Task: estimate the r2SCAN+rVV10 result for CuAu-ordered InCuTe2 (P-4m2, tetragonal).
Answer: mean atomic volume 30 Å³/atom
Measurements on InCuTe2 (I-42d) find a volume of 29.33 Å³/atom (diffraction).

Task: estimate the r2SCAN+rVV10 result for AgBaSb (P63/mmc, hexagonal).
Answer: calculated density 6.52 g/cc, formation energy with respect to competing phases -107 meV atom⁻¹ and cohesive energy per atom 3.66 eV/atom

Q: What does VASP (PBEsol) give for a solid solution of 20 mol% GaP in GaAs, Be-doped at a level of 10^18.8 cm⁻³, after growth at 1000 °C with anion share 0.58?
A: The log10 p (cm^-3) is 18.80 and the μ − μ_sat is -0.920 eV.

Q: What does r2SCAN+rVV10 give for the (210) face of half-Heusler PdLuSb?
A: The γ_surf is 1.5 J/m2.

Task: estimate the r2SCAN+rVV10 result for Sn3NiBa (I4mm, tetragonal).
Answer: calculated density 7.27 g/cc, formation energy with respect to competing phases -2 meV atom⁻¹, cohesive energy per atom 4.04 eV/atom and total density of states (TDOS) at E_F 0.37 per eV per atom

Task: estimate the DFT (LDA) result for CsCl-type RuSi (Pm-3m) (compare: structure).
Answer: volume in the local-density approximation 12.11 Å³/atom and LDA-calculated formation enthalpy ΔH_f at 0 K -0.704 eV/atom
Experiment gives RuSi (phase not stated) a formation enthalpy of -15.9 kcal/mol (298 K).

Q: What does r2SCAN+rVV10 give for CuSr (P63/mmc, hexagonal)?
A: The formation energy from the elements is -0.1 eV/atom.

Task: estimate the VASP (PBE) and PyCCE result for the singly negative NV centre in zinc-blende SiC with a lattice strain of (−2, −2, 0)% and a nuclear spin bath of 2.4% ¹³C and 4.7% ²⁹Si.
Answer: isotropic hyperfine coupling of ¹³C at C1 50.0 MHz, number of nuclear memories per center 0.679, T_2,Ramsey 1.67 µs and spin–spin relaxation time T_2 (Hahn echo) 1.12 ms

Q: What does DFT (r2SCAN) give for Ca2Ge (Pnma)?
A: The formation energy from the elements is -0.7 eV/atom.

Task: estimate the r2SCAN+rVV10 result for the (10-11) face of WC-type TaAs.
Answer: γ_surf 2.3 J/m2

Task: estimate the DFT-PBEsol result for InLiCO4 (Pnma, orthorhombic).
Answer: formation energy from the elements -1.6 eV/atom

Task: estimate the DFT code (PBEsol) result for GaAs defect configuration 293294 (atoms added: 1 As, 1 Zn and 1 H, atoms removed: 2 Ga, charge: −2).
Answer: E_rel (start = 0) -0.68 eV

Q: What does DFT (r2SCAN) give for W10NiC10 (P3m1)?
A: The theoretical band gap is 0.0 eV.

Q: What does r2SCAN+rVV10 give for LaRbS2 (R-3m, rhombohedral)?
A: The formation energy from the elements is -2.2 eV/atom.

Task: estimate the r2SCAN+rVV10 result for ordered Pb3I3.5Br3.5 (C2/m, monoclinic).
Answer: theoretical smallest valence-to-conduction band separation at the same k-point 1.99 eV

Q: What does VASP (PBEsol with hybrid band edges) give for WS2, doped with 10^20.7 cm⁻³ Ta, grown at 800 °C with anion share 1 and 10^−4 bar of hydrogen, annealed at 675 °C (remark: hydrogen from H2 or its compound with the anion, whichever gives it the lower chemical potential)?
A: The log10 p (cm^-3) is 20.70 and the μ − μ_sat is 0.505 eV.

Q: What does our DFT code (PBEsol) give for Si: silicon with 3 O and 1 H added, in charge state +1, structure 6707b1?
A: The E_rel (start = 0) is -0.05 eV.

Task: estimate the DFT (r2SCAN) result for CaNaCs2F5 (Imma, orthorhombic).
Answer: theoretical band gap 6.0 eV

Task: estimate the DD-r2SCANH result for cubic TiP2O7 (Pa-3, cubic).
Answer: DD-r2SCANH minimum direct gap minus fundamental gap 0.05 eV

Q: What does DFT (r2SCAN) give for the (010) face of CrB-type YSi?
A: The γ_surf is 1.1 J/m2.

Q: What does DFT (r2SCAN) give for the H interstitial in Al9Ni3Er (R32, rhombohedral) (remark: 4f moments left out)?
A: The interstitial hydrogen binding energy is -0.11 eV, the change in cell volume induced by one extra hydrogen atom is 1.1 Å^3 and the change in total magnetic moment of the cell on adding one H atom is 0.00 μB.

Task: estimate the r2SCAN+rVV10 result for YLuO2Cl2 (P4mm, tetragonal).
Answer: magnetic moment 0.0 μB per atom

Task: estimate the RPBE result for the (201) surface of La2Rh2Pb (P4/mbm).
Answer: RPBE molecular adsorption energy of N2 -0.09 eV

Q: What does DFT (r2SCAN) give for Ta3Sr2K2O10 (I4/mmm, tetragonal)?
A: The mean atomic volume is 13 Å³/atom.